DFT results

PET-OMAD-S (machine-learned potential) run on AlGePt₅ (No. 123) finished: energy of formation = -0.6 eV per atom
LDA run on Au₂CoNi₂ (No. 107) finished: density of states within about 0.2 eV of the Fermi level = 1.066 states/eV per atom, spin polarisation near the Fermi level = -56.24 %, largest spin moment on one atom = 1.674 μB
PBEsol+U+SOC run on GdLiS2 (R-3m) finished: largest spin moment on one atom = 6.827 μB, largest orbital moment on one atom, in size = 0.007 μB
r2SCAN run on Al₃Ga₄P₃Sb₄ (No. 160) finished: volume = 25 Å³ per atom
DD-PBE0 run on ClFH₈N₂ (No. 216), at 5 GPa finished: computed band gap = 9.7 eV
rSCAN run on Li₃NiO₂ (No. 136) finished: largest spin moment on one atom = 0.866 μB
HSE06 run on Cd₂PbSSe₂ (No. 8) finished: computed smallest direct gap = 2.554 eV
r2SCAN run on AlIrLiNb (No. 129) finished: density = 8.727 g/cm³, mean distance to the nearest neighbour = 2.601 Å
HSE12s run on Al₆NiTi (No. 5) finished: computed band gap = 0.0 eV
r2SCAN run on Hf₄N₈SnZr (No. 38), -2.4% uniaxial strain along [010] finished: longest distance from Sn to its first shell of neighbours = 2.334 Å, mean transverse strain = 0.400 %
HISS+SOC run on AlAu₂Ga₄InLa₂ (No. 25) finished: volume = 21 Å³ per atom
PET-MAD-S 1.6 (machine-learned potential) run on Ag₃HfNaS₄ (No. 111) finished: energy relative to the P-43m order = 133.7 meV/atom
r2SCAN run on AlO₆Y₃ (No. 146), at 9 GPa finished: volume = 12 Å³ per atom
r2SCAN run on MgPb₂SnTe₄ (No. 10) finished: lattice constant a = 7.757 Å, lattice constant b = 4.490 Å, lattice constant c = 7.816 Å, density = 6.901 g/cm³, mean distance to the nearest neighbour = 3.116 Å, β of the conventional cell = 109.3 °
HSE06 run on Ge₄HfPt₄Zr₂ (No. 71), at 2 GPa (remark: doubtful: the average over energy may be far from the value at the Fermi level itself, and can even change the other way) finished: density of states within about 0.4 eV of the Fermi level = 0.218 states/eV per atom
r2SCAN+SOC run on Co₂InU (No. 225) (remark: doubtful) finished: density of states within about 0.2 eV of the Fermi level = 0.943 states/eV per atom, largest spin moment on one atom = 2.034 μB, largest orbital moment on one atom, in size = 0.955 μB
r2SCAN+SOC run on C₂Gd (No. 15) finished: net moment = 2.3 μB per atom
rSCAN run on ordered Cu₃Si₀.₅Ge₀.₅ (No. 25), -3% uniaxial strain along [100] finished: density of states within about 0.2 eV of the Fermi level = 0.264 states/eV per atom
r2SCAN+SOC run on ordered TaW₀.₈Mo₀.₂ (No. 123), +3% uniaxial strain along [110], other dimensions held finished: density of states within about 0.2 eV of the Fermi level = 0.717 states/eV per atom
PBEsol run on MgO₃Zn₂ (No. 156), +2.4% uniaxial strain along [11-20] finished: computed smallest direct gap = 1.123 eV [lab value: MgO3Zn2 (alloy, P63mc): band gap = 3.99 eV (film, optical transmission)]
r2SCAN run on Mg₆O₈Sn (No. 225), -1.5% biaxial strain in the (001) plane finished: mean electron mass = 0.37 electron masses
r2SCAN run on V2Sn2S7Se (P3m1) finished: density of states within about 0.4 eV of the Fermi level = 0.357 states/eV per atom, spin polarisation near the Fermi level = 86.18 %, largest spin moment on one atom = 1.281 μB
PBEsol run on CeCuHf₂N₄ (No. 63) finished: net moment = 0.0 μB per atom
r2SCAN run on D024 Pt₃Ti (No. 194), -1% biaxial strain in the (0001) plane (remark: doubtful: the average over energy may be far from the value at the Fermi level itself, and can even change the other way) finished: density of states within about 0.4 eV of the Fermi level = 0.504 states/eV per atom